1. α-oxygen (space group C2/m): LDA maximum spin magnetic moment on a single atom 0.578 μB
2. OsLaH₆ (space group R-3m), in the ThOsH₆ lattice: PBEsol (remark: doubtful: the result may have an error that comes from the set-up or the analysis) maximum spin magnetic moment on a single atom 0.346 μB
3. PbSb2O6-type manganese antimonate: rMS-RPBEl maximum spin magnetic moment on a single atom 4.610 μB; vs experimental value: MnSb2O6 (P321): ordered moment 4.6 μB (for Mn, at 2.6 K, by neutron diffraction, on a powder)
4. VSc₃O₄Br₄ (space group Fmm2), at a pressure of 6 GPa: rev-vdW-DF2+U maximum spin magnetic moment on a single atom 1.901 μB
5. TlMoOCl₄ (space group C2), under biaxial strain of -0.75% in the (100) plane: r²SCAN maximum spin magnetic moment on a single atom 0.468 μB
6. DySBr (space group Pmmn): r2SCAN-L maximum spin magnetic moment on a single atom 4.710 μB
7. NiC2N2SeS (space group Cm), +3% uniaxial strain along [010]: r2SCAN+rVV10 maximum spin magnetic moment on a single atom 1.470 μB, E_strained − E_unstrained 1.951 meV per atom, uniaxial tensile stress (negative in compression) 1.236 GPa
8. NiWO4 (space group P2/c), -1% biaxial strain in the (001) plane: r2SCAN+rVV10 (remark: not the ground state) maximum spin magnetic moment on a single atom 1.664 μB, E_strained − E_unstrained 2.073 meV per atom, avg. in-plane stress (+ = tension) -3.201 GPa; vs experimental value: unstrained NiWO4 (P2/c): ordered moment 2.25 μB (single crystal, for Ni, single-crystal neutron diffraction)
9. FeCsF₆ (space group R-3m), in the CsOsF₆ lattice: PBEsol maximum spin magnetic moment on a single atom 2.245 μB
10. Bi₂AgRuO₆ (space group R3): HSEsol maximum spin magnetic moment on a single atom 1.680 μB
11. Mn₅Mg₂STe₆ (space group R3m), in the Mg₂Zn₅STe₆ lattice: r²SCAN maximum spin magnetic moment on a single atom 4.561 μB
12. Au₃Ti (space group Pm-3m): r²SCAN (remark: doubtful) maximum spin magnetic moment on a single atom 1.451 μB
13. MgNiO2 (space group I41/amd): OFR2 (remark: not the ground state) maximum spin magnetic moment on a single atom 1.618 μB
14. TiCrSiC₃ (space group P3m1), in the WTiSiC₃ lattice: HSE06 maximum spin magnetic moment on a single atom 2.200 μB
15. MoN2F4 (space group P-1), +0.8% uniaxial strain along [100]: r2SCAN+rVV10 maximum spin magnetic moment on a single atom 1.198 μB, E_strained − E_unstrained 0.440 meV per atom, uniaxial tensile stress (negative in compression) 1.087 GPa
16. FeAg₂Br₄ (space group Cmmm): r²SCAN maximum spin magnetic moment on a single atom 3.643 μB
17. VMgI₄ (space group R-3m), uniaxially strained by +3.6% along [11-20]: r2SCAN+SOC maximum spin magnetic moment on a single atom 2.695 μB, magnitude of the largest atomic orbital magnetic moment 0.013 μB
18. RhInNa₂Cl₆ (space group R3), in the Na₂LiRhCl₆ lattice: DD-r2SCANH maximum spin magnetic moment on a single atom 1.730 μB
19. hexagonal tricobalt nitride: HSE12s maximum spin magnetic moment on a single atom 2.084 μB
20. sodium manganese trichloride (space group R-3), under biaxial strain of -1.5% in the (11-20) plane: r²SCAN maximum spin magnetic moment on a single atom 4.564 μB, E_strained − E_unstrained 1.615 meV per atom, avg. in-plane stress (+ = tension) -0.750 GPa
21. MnMgC₂O₆ (space group R-3), -1.5% biaxial strain in (10-10), no Poisson relaxation: LDA maximum spin magnetic moment on a single atom 4.804 μB
22. GdVO4 (space group P4/nbm), -3% uniaxial strain along [110], other dimensions held: MGGAC maximum spin magnetic moment on a single atom 6.786 μB
23. Ga₃GdO₆ (space group R3): PBEsol+SOC maximum spin magnetic moment on a single atom 6.737 μB, magnitude of the largest atomic orbital magnetic moment 0.018 μB
24. VWS₂Se₂ (space group P-6m2): r²SCAN maximum spin magnetic moment on a single atom 1.042 μB
25. NiCoLa₂O₆ (space group R-3), [11-20], [1-100] shear strain component = +3.6%: HSE06 maximum spin magnetic moment on a single atom 1.576 μB
26. CoZn₂MnSe₄ (space group P-42m), uniaxially strained by +1.5% along [001], zero transverse strain: HSE06 maximum spin magnetic moment on a single atom 4.418 μB, E_strained − E_unstrained 0.899 meV per atom, uniaxial tensile stress (negative in compression) 0.781 GPa
27. ilmenite-type NiMnO₃ (space group R-3), under biaxial strain of -3% in the (0001) plane: vdW-DF-cx maximum spin magnetic moment on a single atom 2.325 μB; vs experimental value: unstrained NiMnO3 (R-3): ordered moment 2.2 μB (for Mn, neutron diffraction)
28. Rb4RuO4 (space group C2/m), +2.25% shear strain between [100] and [010]: vdW-DF-cx maximum spin magnetic moment on a single atom 1.234 μB
29. SnMnNa₂Cl₆ (space group R3), in the Na₂MnSnBr₆ lattice: r²SCAN maximum spin magnetic moment on a single atom 4.558 μB
30. Ca2VO3 (space group C2/m): HSEsol maximum spin magnetic moment on a single atom 2.342 μB
31. InFeCl6 (space group P-1): r2SCAN+rVV10 (remark: doubtful: the result may have an error that comes from the set-up or the analysis) maximum spin magnetic moment on a single atom 4.014 μB
32. VInCaF₆ (space group P312), uniaxially strained by -2.25% along [0001]: HSE06 maximum spin magnetic moment on a single atom 1.663 μB, E_strained − E_unstrained 0.603 meV per atom, uniaxial tensile stress (negative in compression) -0.448 GPa